Simulation summary

Compound; Space group; System; Theory; Remark; ω_max(Γ) [1/cm]; measured
GaNi2Sc2; Immm, no. 71; -; PBEsol; without LO-TO splitting; 270; -
ZnZr5; P-62m, no. 189; -; MACE-MPA-0 (machine-learned potential); without LO-TO splitting; 153; -
GeSbS3; R-3, no. 148; with the lattice vectors of GeSbSe3; r²SCAN+D3(BJ); without LO-TO splitting; 379; -
PbC2N2S2; P-1, no. 2; -; rVV10; without LO-TO splitting; 2028; PbC2N2S2 (C2/c): highest zone-centre phonon = 2034 cm⁻¹ (powder, 295 K, Raman)
ThCr2Si2-type Rh2BaAs2; -; -; HISS; without LO-TO splitting; 264; -
NbHf2C2N; I4mm, no. 107; -; PBEsol; without LO-TO splitting; 626; -
Sn3TeSe8; R-3m, no. 166; +0.75% [11-20]/[0001] shear strain; rVV10; without LO-TO splitting; 222; -
AgAu2Cu2; C2/c, no. 15; +1.5% (001) biaxial strain, out-of-plane dimension fixed; r²SCAN; without LO-TO splitting; 193; -